Simulation summary

formula & symmetry & system & functional & remark & result & expt. \\
\hline
LiScAlBiO6 & R3 & -3% uniaxial strain along [1-100] & PBEsol & - & minimum optical phonon frequency ω$_{min}$ at the Γ point (imaginary modes negative) 167.6 cm-1; direction-averaged optical dielectric constant 5.244; directionally averaged long-wavelength refractive index 2.290 & - \\
Y$_2$NiCuC & P4/mmm & - & MACE-MPA-0 (machine-learned potential) & - & C44 29.57 GPa; ν$_{VRH}$ 0.299; longitudinal sound speed in the polycrystalline material 5.071 km/s; transverse elastic wave velocity in the polycrystal 2.714 km/s; Θ$_D$ (elastic) 346.0 K & - \\
orthorhombic barium titanium oxide & - & +0.75% shear deformation between [001] and [010] & PBEsol & - & strain energy per atom 0.039 meV atom⁻¹; σ$_{shear}$ 0.178 GPa & - \\
Ca2ZnCd3Ga2Al2 & C2 & - & r2SCAN & - & volume 21 Å3/atom & - \\
RbHS (rubidium bisulfide) & Cmcm & - & r2SCAN & - & calculated bandgap 3.6 eV & - \\
Mg$_2$Sn$_3$S$_5$ & R-3m & - & HSE06 & - & volume 22 Å3/atom & - \\
Hg4SSeTe2 & R3m, #160 & - & PET-OMat-S (machine-learned potential) & without LO-TO splitting & maximum zone-center phonon frequency (no LO-TO splitting) 219 cm-1 & - \\
NaLi2BiI6 & R3 & - & HSE06 & - & volume 36 Å3/atom & - \\
Se$_4$I$_4$BrCl$_3$ & P1 & - & rVV10 & - & harmonic mean of the directional hole effective masses 0.819 m_0; polycrystalline shear modulus in the Voigt-Reuss-Hill approximation 3.82 GPa; Young's modulus (Voigt–Reuss–Hill average) 10.29 GPa; ω$_{max}$(Γ) of the simulation cell 318.4 cm-1; enthalpy of mixing ΔH$_{mix}$ from the P1 end members SeICl and SeIBr 0.931 meV atom⁻¹; ν$_{VRH}$ 0.345 & - \\
Pb$_2$Cl$_5$F & I4mm & - & r2SCAN & - & volume 35 Å3/atom & - \\
HgCd$_2$ZnTe$_4$ & I-4 & - & MS-B86bl & - & harmonic mean of the directional hole effective masses 0.114 m_0 & - \\
CaMgO$_2$ (calcium magnesium dioxide) & Pmmn & - & rigid-ion Morse (force field) & - & volume 12 Å3/atom & - \\
Ga$_3$P$_2$As & P3m1 & -2.25% equibiaxial strain in (0001) & PBEsol & - & strain energy per atom 13.22 meV atom⁻¹; average in-plane stress (σ$_{xx}$ + σ$_{yy}$)/2 (tensile > 0) -4.509 GPa & - \\
LiRh$_2$Sn & Fm-3m & - & PET-OMat-S (machine-learned potential) & - & volume 15 Å3/atom & - \\
YHfP$_2$ & R-3m & - & r2SCAN+SOC & - & electronic DOS in a window of about ±0.2 eV centered on the Fermi energy 0.340 states/eV per atom; avg. Fermi velocity v$_F$ 7.088 10⁵ m/s & - \\
Fe$_3$CoMn$_2$ & P4/mmm & - & MEAM (force field) & - & volume 12 Å3/atom & - \\
LaAuZnGa$_2$ & I-4m2 & - & PBEsol & - & C33 142.9 GPa; C44 41.78 GPa; ν$_{VRH}$ 0.315; longitudinal sound speed in the polycrystalline material 3.996 km/s; transverse elastic wave velocity in the polycrystal 2.076 km/s; Θ$_D$ (elastic) 256.5 K & - \\
Hg$_3$Te$_2$I$_2$ & I2$_1$3 & - & PBEsol & - & harmonic mean of the directional hole effective masses 0.791 m_0 & - \\
ScPtPdIn & Imm2 & - & r2SCAN & - & lattice parameter a 4.617 Å; length of lattice vector b 4.620 Å; length of lattice vector c 6.544 Å; mass density 10.97 g/cc; average distance from each atom to its closest neighbor 2.829 Å; average distance between Sc and its 8 nearest neighbours 2.830 Å & - \\
SrLaPt$_2$Zn$_2$ & P-3m1 & - & r2SCAN & without LO-TO splitting & maximum zone-center phonon frequency (no LO-TO splitting) 188 cm-1 & - \\
AsOF & P2$_1$ & - & PET-OMat-S+D3(BJ) (machine-learned potential) & without LO-TO splitting & maximum zone-center phonon frequency (no LO-TO splitting) 757 cm-1 & - \\
BaSr$_4$N$_2$Se$_2$ & C2/m & - & PBEsol & - & average electron effective mass 0.25 m_0 & - \\
HgMoO4 & C2/c & -2.4% biaxial strain in the (100) plane & MACE-MPA-0 (machine-learned potential) & - & volume 14 Å3/atom & unstrained HgMoO4 (C2/c): volume = 13.58 Å³/atom (diffraction) \\
CsKGe$_2$F$_6$ & Pm & - & PET-MAD-S 1.6 (machine-learned potential) & without LO-TO splitting & maximum zone-center phonon frequency (no LO-TO splitting) 563 cm-1 & - \\